DFT (PBEsol) gives cadmium germanium diphosphide chalcopyrite (-1.5% axial strain in the [100] direction) an atomic volume of 22 Å³/atom. When unstrained CdGeP2 (I-42d) is measured, the volume is 22.15 Å³/atom (diffraction). r2SCAN meta-GGA predicts that stannite-type CZGeSe (at 4 gigapascals) has a calculated bandgap energy of 0.3 eV. When Cu2ZnGeSe4 (I-4) at ambient pressure is measured, the band gap is 1.38 eV (powder, diffuse reflectance). HSE06@PBE gives orthorhombic-I hafnium(IV) oxide a calculated bandgap energy of 5.9 eV. As measured, HfO2 (phase not stated) has a band gap of 6.0 eV (gate dielectric). SCAN predicts that SnGeBiSb3Te8 in Pm has a calculated bandgap energy of 0.0 eV. LAK gives WMoSe2Te2 in P-6m2 a hole conductivity effective mass (directional harmonic mean) of 1.008 m_e. DFT (PBEsol) gives Hf7V in P-6m2 (remark: doubtful) a lattice constant a of 3.143 Å, a lattice parameter c of 19.40 Å, a mass per unit volume of 13.01 g cm⁻³, an average distance from each atom to its closest neighbor of 2.981 Å, a minimum distance from V to its nearest neighbors of 2.798 Å and a maximum distance from V to its first-shell neighbors of 3.143 Å. r2SCAN meta-GGA predicts that AlNO4 in I-4 has a calculated bandgap energy of 6.7 eV. HSE06@PBE gives beta-NbNO ((001) plane strained biaxially by -1.5%) a calculated bandgap energy of 3.0 eV. As measured, NbNO (P21/c) has an optical gap of 2.1 eV (at an unstated temperature, on a film). rev-vdW-DF2 gives ZrTa3Nb4N8 in P3m1 ((0001) plane strained biaxially by -0.5%) a calculated bandgap energy of 0.0 eV. rVV10 predicts that AlB5N4Sb2 in P3m1 has a D(E) averaged from about 0.4 eV below to about 0.4 eV above EF of 0.371 states/eV per atom. SCAN gives ScGa3O6 in Cm (remark: doubtful: it includes the strain energy of another functional's geometry) a formation energy from the elements of -2.5 eV/atom. MACE-MPA-0 (machine-learned potential) predicts that CuScO2 (copper scandium oxide) in P4/mmm has an atomic volume of 11 Å³/atom. When CuScO2 (P63/mmc) is measured, the volume is 12.79 Å³/atom (300 K, diffraction). PET-OMat-S (machine-learned potential) gives ordered Mg0.5Hg0.5S in P-4m2 a VRH shear modulus G of 17.53 GPa, a Hill-averaged Young's modulus of 47.31 GPa, a c11 of 82.51 GPa, a c12 of 31.09 GPa, a c13 of 45.54 GPa and a c33 of 61.71 GPa. Stillinger-Weber (force field) gives Cd5Zn3SSe7 in R3m a VRH shear modulus G of 31.16 GPa, a Hill-averaged Young's modulus of 79.59 GPa, a c11 of 111.7 GPa, a c12 of 40.60 GPa, a c13 of 33.46 GPa and a c33 of 98.85 GPa. vdW-DF-C09 gives TiNb7N8 in Pmmm a formation energy from the elements of -1.6 eV/atom. DFT-LDA predicts that ZnHgSTe in Pmm2 (sheared by +1.5% between the [100] and [001] axes) has a strain energy of 0.529 meV per atom and a τ of 0.447 GPa.